Calculated properties

compound & symmetry & system & method & volume per atom [Å3/atom] & lab value \\
\hline
CuAu-ordered CuInS2 & P-4m2 & +1.5% biaxial strain in the (110) plane & SevenNet-l3i5+D3(BJ) (machine-learned potential) & 21.0 & unstrained CuInS2 (I-42d): volume = 21.04 Å³/atom (diffraction) \\